B3AlP3Sb (Cm) by hybrid DFT (HSE06) -> density 3.755 g/cm³, mean distance to the nearest neighbour 2.037 Å, lattice constant a 11.68 Å, lattice constant b 3.456 Å, lattice constant c 6.092 Å, β of the conventional cell 99.55 °
PdAuIn<sub>2</sub> (P4/mmm, no. 123) by DFT (r2SCAN) -> density 11.83 g/cm³, mean distance to the nearest neighbour 2.877 Å, lattice constant a 3.377 Å, lattice constant c 6.561 Å, mean distance from the Au site to its 8 nearest neighbours 2.939 Å
L21 TiCo<sub>2</sub>Al, +1.2% biaxial strain in the (001) plane by DFT (r2SCAN) -> density 6.468 g/cm³, mean distance to the nearest neighbour 2.524 Å, shortest distance from Co to its first shell of neighbours 2.524 Å, longest distance from Co to its first shell of neighbours 2.524 Å, strain normal to the (001) plane -0.913 %
AgCd2GaSe2S2 (Fmm2) by DFT (r2SCAN) -> density 5.171 g/cm³, mean distance to the nearest neighbour 2.424 Å, lattice constant a 8.395 Å, lattice constant b 8.437 Å, lattice constant c 11.32 Å, mean distance from S to its 4 nearest neighbours 2.495 Å
ZrZnAl<sub>2</sub> (P4/mmm, no. 123) by DFT (r2SCAN) -> density 5.230 g/cm³, mean distance to the nearest neighbour 2.864 Å, lattice constant a 4.075 Å, lattice constant c 4.026 Å, mean distance from the Zn site to its 12 nearest neighbours 2.870 Å
Sr<sub>2</sub>Si<sub>3</sub>Al<sub>5</sub> (P-4m2, no. 115) by DFT (r2SCAN) -> density 3.100 g/cm³, mean distance to the nearest neighbour 2.748 Å, lattice constant a 4.528 Å, lattice constant c 10.31 Å, mean distance from the Si site to its first shell of neighbours 2.549 Å
Cd3MgSeTe3 (R3m) by DFT (r2SCAN) -> density 5.159 g/cm³, mean distance to the nearest neighbour 2.741 Å, lattice constant a 4.549 Å, lattice constant c 44.36 Å, mean distance from the Mg site to its 4 nearest neighbours 2.733 Å
SrMg<sub>2</sub>PAs (P3m1, no. 156) by DFT (r2SCAN) -> density 3.340 g/cm³, mean distance to the nearest neighbour 2.736 Å, lattice constant a 4.352 Å, lattice constant c 7.338 Å, mean distance from the Sr site to its 6 nearest neighbours 3.176 Å
Ti4Pt4Si3Ge (P-43m) by DFT (r2SCAN) -> density 9.172 g/cm³, mean distance to the nearest neighbour 2.539 Å, lattice constant a 5.890 Å, mean distance from Ge to its 4 nearest neighbours 2.584 Å, mean distance from Si to its 4 nearest neighbours 2.539 Å
Ag<sub>3</sub>Tl<sub>3</sub>Te<sub>5</sub>Se (Cm, no. 8) by DFT (r2SCAN) -> density 8.297 g/cm³, mean distance to the nearest neighbour 2.901 Å, lattice constant a 7.417 Å, lattice constant b 12.82 Å, lattice constant c 7.395 Å, β of the conventional cell 109.7 °
ordered ZnS<sub>0.8</sub>Te<sub>0.2</sub> (Imm2, no. 44) by DFT-PBEsol -> density 4.665 g/cm³, mean distance to the nearest neighbour 2.347 Å, lattice constant a 3.891 Å, lattice constant b 19.48 Å, lattice constant c 5.474 Å, mean distance from S to its 4 nearest neighbours 2.337 Å
CsTaOBrCl<sub>3</sub> (P1, no. 1) by DFT (r2SCAN) -> density 4.233 g/cm³, mean distance to the nearest neighbour 2.396 Å, lattice constant a 3.960 Å, lattice constant b 6.873 Å, lattice constant c 8.176 Å, mean distance from Cl to its nearest neighbour 2.395 Å
BaNb2O6 (C2/m) by DFT (r2SCAN) -> density 4.929 g/cm³, mean distance to the nearest neighbour 1.959 Å, lattice constant a 9.912 Å, lattice constant b 3.909 Å, lattice constant c 7.852 Å, β of the conventional cell 111.9 ° [experimental value: BaNb2O6 (orthorhombic): density 5.44 g/cm³ (298 K)]
Na2TaNb5O16 (P1) by DFT (r2SCAN) -> density 5.365 g/cm³, mean distance to the nearest neighbour 1.912 Å, lattice constant a 5.153 Å, lattice constant b 7.590 Å, lattice constant c 7.650 Å, mean distance from the Na site to its 6 nearest neighbours 2.374 Å
Sr2GaTaO6 (I4/m) by DFT (r2SCAN) -> density 7.070 g/cm³, mean distance to the nearest neighbour 2.111 Å, lattice constant a 5.561 Å, lattice constant c 7.927 Å, mean distance from the Ta site to its 6 nearest neighbours 1.979 Å [experimental value: a = 5.575, c = 7.895 Å (298 K, diffraction)]
cubic perovskite caesium magnesium chloride by hybrid DFT (HSE06) -> density 3.323 g/cm³, mean distance to the nearest neighbour 2.755 Å, lattice constant a 5.088 Å, mean distance from the Mg site to its 6 nearest neighbours 2.544 Å [experimental value: CsMgCl3 (hexagonal, CsNiCl3 type, P63/mmc): density 3.07 g/cm³ (single crystal, directly measured density)]
Sn<sub>2</sub>Au<sub>4</sub>SbBi (I4/mmm, no. 139) by DFT-PBEsol -> density 12.13 g/cm³, mean distance to the nearest neighbour 2.828 Å, lattice constant a 5.704 Å, lattice constant c 11.41 Å, mean distance from the Sn site to its 6 nearest neighbours 2.853 Å
ZnGeIn4O8 (R3m) by DFT-PBEsol -> density 6.523 g/cm³, mean distance to the nearest neighbour 2.094 Å, lattice constant a 6.461 Å, lattice constant c 15.32 Å, mean distance from the Zn site to its 7 nearest neighbours 2.735 Å
NaAlTe<sub>2</sub> (I4/mcm, no. 140) by DFT (r2SCAN) -> density 4.305 g/cm³, mean distance to the nearest neighbour 2.840 Å, lattice constant a 8.285 Å, lattice constant c 6.858 Å, mean distance from Te to its 2 nearest neighbours 2.644 Å [experimental value: a = 8.31 Å]
Li<sub>3</sub>Lu<sub>3</sub>Zn<sub>2</sub>Ag (P-62m, no. 189) by DFT (r2SCAN) -> density 7.132 g/cm³, mean distance to the nearest neighbour 2.785 Å, lattice constant a 6.860 Å, lattice constant c 4.481 Å, mean distance from Zn to its 3 nearest neighbours 2.688 Å, mean distance from Ag to its 3 nearest neighbours 2.761 Å
Rb<sub>2</sub>LiInBr<sub>2</sub>Cl<sub>4</sub> (P-1, no. 2) by DFT (r2SCAN) -> density 3.388 g/cm³, mean distance to the nearest neighbour 2.723 Å, lattice constant a 6.406 Å, lattice constant b 7.255 Å, lattice constant c 7.284 Å, mean distance from the Rb site to its 6 nearest neighbours 3.545 Å
nickel orthogermanate (Ni<sub>2</sub>GeO<sub>4</sub>) (Fd-3m, no. 227), -2% biaxial strain in the (001) plane by hybrid DFT (HSE06) -> density 6.184 g/cm³, mean distance to the nearest neighbour 1.842 Å, shortest distance from Ni to its first shell of neighbours 2.028 Å, longest distance from Ni to its first shell of neighbours 2.079 Å, strain normal to the (001) plane 1.925 %
LiO<sub>8</sub> (F222, no. 22) by DFT-PBEsol -> density 2.445 g/cm³, mean distance to the nearest neighbour 1.325 Å, lattice constant a 6.073 Å, lattice constant b 7.569 Å, lattice constant c 7.974 Å, mean distance from the Li site to its 8 nearest neighbours 2.233 Å
Na<sub>2</sub>LiFe<sub>3</sub>O<sub>6</sub> (C2/m, no. 12) by hybrid DFT (HSE06) -> density 4.309 g/cm³, mean distance to the nearest neighbour 2.093 Å, lattice constant a 5.197 Å, lattice constant b 9.004 Å, lattice constant c 5.487 Å, β of the conventional cell 108.2 °